CoPt3 [Pm-3m], -3% biaxial strain in the (001) plane | MEAM (force field) | mean atomic volume: 14.0 Å^3/atom; vs observed: unstrained CoPt3 (Pm-3m): volume = 14.06 Å³/atom (diffraction)
tetragonal SnGaCa2 [P4/mmm] | PET-OMat-S (machine-learned potential) | mean atomic volume: 27.0 Å^3/atom
Zr2N2Se [P63/mmc] | HISS | mean atomic volume: 15.1 Å^3/atom
tetragonal TaRb3O8 [I-42m] | GGA-PBEsol | mean atomic volume: 16.5 Å^3/atom; vs observed: volume = 16.76 Å³/atom (diffraction)
tetragonal Ga4InCuTe8 [P-42m] | r²SCAN+rVV10 | mean atomic volume: 30.5 Å^3/atom
hexagonal AuAgY2Te [P-6m2], at 1.5 GPa | TM | mean atomic volume: 25.4 Å^3/atom
trigonal Zn4STe3 [P3m1] | HSE | mean atomic volume: 26.7 Å^3/atom
rhombohedral Al4NiLaGe2 [R-3m], under biaxial strain of +1% in the (0001) plane | HISS+SOC | mean atomic volume: 19.6 Å^3/atom
hexagonal Ru2Ta [P63/mmc] | GGA-PBEsol | mean atomic volume: 14.8 Å^3/atom
Ba2Sr3Pd [Immm], -0.8% biaxial strain in the (001) plane | MS0 | mean atomic volume: 51.4 Å^3/atom
monoclinic NbZrN2 [C2/m] | r²SCAN+D3(BJ) | mean atomic volume: 11.3 Å^3/atom
hexagonal Al2Y [P6/mmm] | DFT-LDA | mean atomic volume: 19.9 Å^3/atom
trigonal In2AuPd [P-3m1] | GGA-PBEsol | mean atomic volume: 20.8 Å^3/atom
TaPt8 [I4/mmm] | r²SCAN+SOC | mean atomic volume: 15.4 Å^3/atom
NiSi2 [Fm-3m] | PET-OMAD-S (machine-learned potential) | mean atomic volume: 13.1 Å^3/atom; vs observed: volume = 13.17 Å³/atom (diffraction)
trigonal Ga3InPSb3 [P3m1], uniaxially strained by -3% along [1-100] | PET-OMAD-S (machine-learned potential) | mean atomic volume: 27.4 Å^3/atom
orthorhombic Sn2GeSi5 [Cmm2] | PET-OMAD-S (machine-learned potential) | mean atomic volume: 23.5 Å^3/atom
tetragonal PtSrGe3 [I4mm], uniaxially strained by +2.4% along [001] | GGA-PBEsol | mean atomic volume: 20.4 Å^3/atom
cubic Cr3Si [Fm-3m], uniaxially strained by +1.6% along [001] | r²SCAN (remark: doubtful) | mean atomic volume: 12.1 Å^3/atom; vs observed: unstrained Cr3Si (Pm-3n): volume = 11.81 Å³/atom (diffraction)
Sn5Ge2Si3 [R3m], at 3 GPa | HISS | mean atomic volume: 26.2 Å^3/atom
Ti3NbIn2 [P4/mmm], at 10 GPa | r²SCAN | mean atomic volume: 17.2 Å^3/atom
Ti4CoPd [Cmmm] | PET-OMat-S (machine-learned potential) | mean atomic volume: 15.2 Å^3/atom
tetragonal MgSe [P42/mnm] | GAM | mean atomic volume: 28.7 Å^3/atom
tetragonal Al3P2As [I-4m2], under biaxial strain of +1.5% in the (001) plane | PET-OMat-S (machine-learned potential) | mean atomic volume: 22.0 Å^3/atom